Computed values

Calculations on Ba4Mn2Fe2O9 (space group C2) with DFT (r2SCAN) yield a theoretical direct gap E<sub>g</sub>^dir of 0.49 eV. Calculations on Ba3AlSe4F (space group I4/mcm) with DFT (PBE) yield a net spin moment of 0.00 Bohr magnetons per atom. Calculations on chromium vanadate (CrVO<sub>4</sub>) (space group I4<sub>1</sub>md) with hybrid DFT (HSE06) yield a HSE06 band gap of 1.23 eV. As measured, CrVO4 (phase II) has a band gap of 2.6 eV. With DFT (r2SCAN), we obtain for L12 ZrIr<sub>3</sub> (space group Pm-3m) a formation energy from the elements of -0.80 eV/atom. Calculations on KBiSe<sub>2</sub> (space group C2/c) with hybrid DFT (HSE06) yield a theoretical E<sub>gap</sub> of 1.91 eV. Experiment gives KBiSe2 (R-3m) a band gap of 1.09 eV (powder, diffuse reflectance). With DFT (PBE), we obtain for RbLaSe<sub>2</sub> (space group R-3m) a theoretical direct gap E<sub>g</sub>^dir of 2.63 eV. With DFT (r2SCAN), we obtain for Eu5Nb4TcO20 (space group C2/c) a V/N of 13.1 Å³ per atom. With DFT (r2SCAN), we obtain for Zn2SeS (space group P-4m2) a V/N of 21.1 Å³ per atom.